When CoNiCuAl3 (P4mm) is calculated with MACE-MPA-0 (machine-learned potential), the V/N is 12 Å3/atom.
When VPd2Cu (Cmmm) is calculated with PET-MAD-S 1.6 (machine-learned potential), the V/N is 14 Å3/atom.
When HfAg4 (I4/mmm) is calculated with PET-MAD-S 1.6 (machine-learned potential), the V/N is 18 Å3/atom.
When Nb4Pd9Pt3 (Cm) is calculated with DFT-PBEsol, the V/N is 15 Å3/atom.
When AuAsO4 (C2/c) is calculated with DFT-r2SCAN, the V/N is 15 Å3/atom.
We ran DFT-PBEsol on YRu4As10P2 (P1) and found that its V/N is 17 Å3/atom.
When Y3ScGeBiTe2 (Pm) is calculated with DFT-PBEsol, the V/N is 27 Å3/atom.
When Ca3V2O8 (R-3m) is calculated with DFT-PBEsol, the V/N is 13 Å3/atom.
When SnSiO4 (I4_1md) is calculated with rigid-ion Morse (force field), the V/N is 10 Å3/atom.
We ran DFT-r2SCAN on Sc2S2Te (Immm) and found that its V/N is 25 Å3/atom.
When Y4NiRu3Ga (Cm) is calculated with MACE-MPA-0 (machine-learned potential), the V/N is 21 Å3/atom.
When Li2AlPt3Pd6 (C2/m) is calculated with r2SCAN+SOC, the V/N is 14 Å3/atom.
We ran DFT-r2SCAN on NaAuSe2 (P2_1/c) and found that its V/N is 24 Å3/atom. As measured, it has a volume of 23.74 Å³/atom (diffraction).
When Zr3Mn3Ir3Si2Ge (Imm2) is calculated with DFT-HSE06, the V/N is 14 Å3/atom.
We ran DFT-PBEsol on LaYAu8Ag4 (P4/mmm) and found that its V/N is 19 Å3/atom.
When ScMo2Al4 (I4/mmm) is calculated with DFT-HSE06, the V/N is 16 Å3/atom.